{"formula": "tetragonal ordered YSb0.5As0.5", "sg": "P4/mmm, no. 123", "xc": "MS-PBEl", "V/N [Å³ per atom]": 27}
{"formula": "rhombohedral ordered Ti0.2Zr0.8", "sg": "R-3m, no. 166", "xc": "DFT-LDA", "V/N [Å³ per atom]": 20}
{"formula": "monoclinic ordered HfZrCo2Zn0.5Cd0.5", "sg": "C2, no. 5", "xc": "PET-OMat-S (machine-learned potential)", "V/N [Å³ per atom]": 16}
{"formula": "tetragonal Ta3In intermetallic", "sg": "P4/mmm, no. 123", "case": "[001] axis strained uniaxially by +2.4%", "xc": "PET-OMAD-S (machine-learned potential)", "V/N [Å³ per atom]": 19}
{"formula": "cubic lanthanum zirconate", "sg": "Fd-3m, no. 227", "measured": "volume 14.35 Å³/atom (diffraction)", "xc": "r2SCAN meta-GGA", "V/N [Å³ per atom]": 14}
{"formula": "CeIrPt", "sg": "Imma", "xc": "DFT-LDA", "V/N [Å³ per atom]": 18}
{"formula": "monoclinic calcium palladium chloride CaPdCl5", "sg": "C2/c, no. 15", "xc": "r2SCAN meta-GGA", "V/N [Å³ per atom]": 26}
{"formula": "hexagonal Mg2PtZn intermetallic", "sg": "P6_3/mmc, no. 194", "xc": "DFT-LDA", "V/N [Å³ per atom]": 17}
{"formula": "tetragonal Co2HfGa intermetallic", "sg": "P4/mmm, no. 123", "case": "biaxially strained by +1.5% in the (001) plane", "xc": "HSE06 hybrid DFT", "V/N [Å³ per atom]": 14}
{"formula": "rocksalt lead sulfide", "measured": "volume 26.06 Å³/atom (250 K, diffraction)", "xc": "r2SCAN meta-GGA", "V/N [Å³ per atom]": 27}
{"formula": "chalcopyrite silver aluminum telluride", "case": "[110] axis strained uniaxially by +0.8%", "measured": "unstrained AgAlTe2 (I-42d): volume 29.31 Å³/atom (diffraction)", "xc": "PET-OMAD-S (machine-learned potential)", "V/N [Å³ per atom]": 30}
{"formula": "La4Pt2Si5Ge", "sg": "Fmm2", "xc": "DFT (PBEsol)", "V/N [Å³ per atom]": 21}
{"formula": "monoclinic MnCoNi3 intermetallic", "sg": "Cm, no. 8", "xc": "DFT (PBEsol)", "V/N [Å³ per atom]": 10}
{"formula": "ZnCdAt4", "sg": "P2221", "case": "2 + 2 superlattice", "xc": "DFT (PBEsol)", "V/N [Å³ per atom]": 41}
{"formula": "In2AlP3", "sg": "C2221", "xc": "GFN1-xTB (tight binding)", "remark": "doubtful: the cell isn't fully relaxed", "V/N [Å³ per atom]": 25}
{"formula": "monoclinic CdAsS2Br", "sg": "C2/m, no. 12", "xc": "r2SCAN meta-GGA", "V/N [Å³ per atom]": 24}
{"formula": "W", "sg": "Pm-3n", "case": "+1.2% biaxial strain in the (110) plane", "measured": "unstrained W (Pm-3n): volume 16.42 Å³/atom (diffraction)", "xc": "r2SCAN meta-GGA", "V/N [Å³ per atom]": 16}
{"formula": "orthorhombic RhCu2Al4 intermetallic", "sg": "Cmmm, no. 65", "xc": "HSE06 hybrid DFT", "V/N [Å³ per atom]": 14}
{"formula": "scheelite-type lead molybdate", "measured": "volume 14.88 Å³/atom (diffraction)", "xc": "r2SCAN meta-GGA", "V/N [Å³ per atom]": 15}
{"formula": "Y3PdAg2", "sg": "P4/mmm", "xc": "r2SCAN meta-GGA", "V/N [Å³ per atom]": 23}
{"formula": "Ga3Al2P4Sb", "sg": "R3m", "xc": "DFT (PBEsol)", "V/N [Å³ per atom]": 22}
{"formula": "orthorhombic ZrMoHfCN2", "sg": "Cmcm, no. 63", "case": "at 4 gigapascals", "xc": "MACE-MPA-0 (machine-learned potential)", "V/N [Å³ per atom]": 11}
{"formula": "Ti2NbB2", "sg": "P4/mbm", "xc": "HSE06 hybrid DFT", "V/N [Å³ per atom]": 12}
{"formula": "rhombohedral BaPdCuGa intermetallic", "sg": "R3m, no. 160", "case": "biaxially strained by +3% in the (0001) plane", "xc": "PET-OMAD-S (machine-learned potential)", "V/N [Å³ per atom]": 24}
{"formula": "tetragonal Cs2SeI4", "sg": "I4/mmm, no. 139", "xc": "DFT (PBEsol)", "V/N [Å³ per atom]": 49}
{"formula": "B4PBiSb2", "sg": "R3m", "xc": "rSCAN", "V/N [Å³ per atom]": 17}
{"formula": "monoclinic ordered Si1.5Ge0.5C3", "sg": "Cm, no. 8", "case": "biaxially strained by -0.75% in the (100) plane", "xc": "r2SCAN meta-GGA", "V/N [Å³ per atom]": 10}
{"formula": "orthorhombic nickel monosilicide", "sg": "Pmmn, no. 59", "measured": "NiSi (Pnma): volume 12.15 Å³/atom (diffraction)", "xc": "rev-vdW-DF2", "V/N [Å³ per atom]": 12}
{"formula": "SrRu2O6", "sg": "P-31m", "xc": "vdW-DF3-opt2", "V/N [Å³ per atom]": 14}
{"formula": "tetragonal aluminum phosphide", "sg": "P4_2/mnm, no. 136", "xc": "DFT-LDA", "V/N [Å³ per atom]": 21}
{"formula": "monoclinic Si6CSn3Ge2", "sg": "C2, no. 5", "xc": "DFT (PBEsol)", "V/N [Å³ per atom]": 21}
{"formula": "monoclinic ScSbSe3", "sg": "P2_1/m, no. 11", "xc": "WC", "V/N [Å³ per atom]": 26}